{"formula": "CdMn3Te4", "sg": "P-3m1", "case": "spins ferromagnetic", "xc": "DFT-PBE", "lattice constant a [Å]": 4.239, "lattice constant c [Å]": 12.71, "density [g/cm³]": 6.614, "mean distance to the nearest neighbour [Å]": 2.893}
{"formula": "MnCdTe2", "sg": "Pmn2_1", "xc": "DFT (LDA)", "remark": "not the ground state", "calculated band gap [eV]": 0.22, "measured": "MnCdTe2 (alloy, F-43m): band gap 2.1 eV (293 K, optical absorption edge)"}
{"formula": "BaSi", "sg": "Cmcm", "case": "under biaxial strain of +3% in the (001) plane", "xc": "PBE+D3(BJ)+SOC", "remark": "doubtful", "mean Fermi velocity [10⁵ m/s]": 3.061}
{"formula": "MoTiLiNaO6", "sg": "R3", "xc": "GW (G0W0@PBEsol)", "calculated band gap [eV]": 3.81}
{"formula": "Sb2SSeTe", "sg": "R3m", "case": "+1.5% (0001) biaxial strain, out-of-plane dimension fixed", "xc": "PBE+D3(BJ)", "lowest optical phonon at the zone centre (negative if imaginary) [cm⁻¹]": 45.48}
{"formula": "beta-NaFeO2-type ZnGeN2", "xc": "MACE-MPA-0 (machine-learned potential)", "volume [Å³/atom]": 11.8, "measured": "volume 11.40 Å³/atom (diffraction)"}
{"formula": "Ti3SrBa2O9", "sg": "Cmm2", "case": "under biaxial strain of -3.6% in the (010) plane", "xc": "DFT-PBEsol", "mean in-plane stress, positive in tension [GPa]": -13.53}
{"formula": "AlLuLa2O6", "sg": "C2/m", "case": "-0.8% strain applied along the [001] axis", "xc": "TPSS", "mean electron effective mass [m_e]": 0.96}
{"formula": "Ni2PdRuSi4", "sg": "Pm", "xc": "DFT-PBEsol", "volume [Å³/atom]": 12.9}
{"formula": "PdGa2", "sg": "I4/mcm", "xc": "DFT-PBE", "volume [Å³/atom]": 16.9}
{"formula": "HfSiO4", "sg": "I41md", "xc": "BLYP", "calculated smallest direct gap [eV]": 3.538}
{"formula": "ordered Al0.5In0.5", "sg": "P4/mmm", "case": "+4.5% strain along the [001] axis, no transverse cell relaxation", "xc": "DFT-PBE", "remark": "doubtful", "energy relative to the unstrained cell [meV/atom]": 10.95}
{"formula": "MgCdIn4O8", "sg": "F-43m", "xc": "DFT-PBEsol", "shear modulus (Hill average) [GPa]": 51.06, "Young's modulus (Hill average) [GPa]": 136.7, "elastic constant C11 [GPa]": 189.0, "elastic constant C12 [GPa]": 116.7, "elastic constant C44 [GPa]": 64.40}
{"formula": "B1 GaN", "xc": "DFT (LDA)", "shear modulus (Hill average) [GPa]": 177.0, "Young's modulus (Hill average) [GPa]": 431.1, "elastic constant C11 [GPa]": 411.8, "elastic constant C12 [GPa]": 175.9, "elastic constant C44 [GPa]": 232.5, "measured": "GaN (P63mc): shear modulus 123 GPa (isotropic average of measured elastic constants); GaN (wurtzite, P63mc): Young's modulus 287 GPa"}
{"formula": "V3O4", "sg": "Fd-3m", "xc": "DFT-PBE", "remark": "not the ground state", "formation energy [eV/atom]": -2.04}
{"formula": "ordered RbTa0.5Nb0.5O3", "sg": "P4/mmm", "xc": "PBE0@PBE", "calculated smallest direct gap [eV]": 4.517}
{"formula": "CoRu", "sg": "Pm-3m", "xc": "WC", "formation energy [eV/atom]": 0.35}
{"formula": "ReSnS4", "case": "sheet", "xc": "DFT-PBEsol", "work function [eV]": 5.59}
{"formula": "NiCoRuSi6", "sg": "I4mm", "xc": "DFT-PBE", "formation energy [eV/atom]": -0.38}
{"formula": "Al2NP", "sg": "R3m", "xc": "DFT (LDA)", "shear modulus (Hill average) [GPa]": 58.86, "Young's modulus (Hill average) [GPa]": 150.8, "elastic constant C11 [GPa]": 188.9, "elastic constant C12 [GPa]": 63.13, "elastic constant C13 [GPa]": 66.42, "elastic constant C33 [GPa]": 280.4}
{"formula": "Mn3C", "sg": "Cmcm", "case": "at 6 GPa", "xc": "DFT-PBE", "remark": "doubtful", "volume [Å³/atom]": 8.9}
{"formula": "Ru8GeSi7", "sg": "Cm", "xc": "DFT-r2SCAN", "remark": "doubtful: it includes the strain energy of another functional's geometry", "formation energy [eV/atom]": -0.53}
{"formula": "ordered Sn0.125Ge0.875S0.25Se0.75", "sg": "Pm", "xc": "PBE0@PBE", "calculated smallest direct gap [eV]": 1.847}
{"formula": "GaTe", "case": "atomically thin sheet, uniaxial ΔL/L_0 = +3% along the in-plane direction orthogonal to a shortest lattice vector", "xc": "DFT-HSE06", "calculated band gap [eV]": 2.07}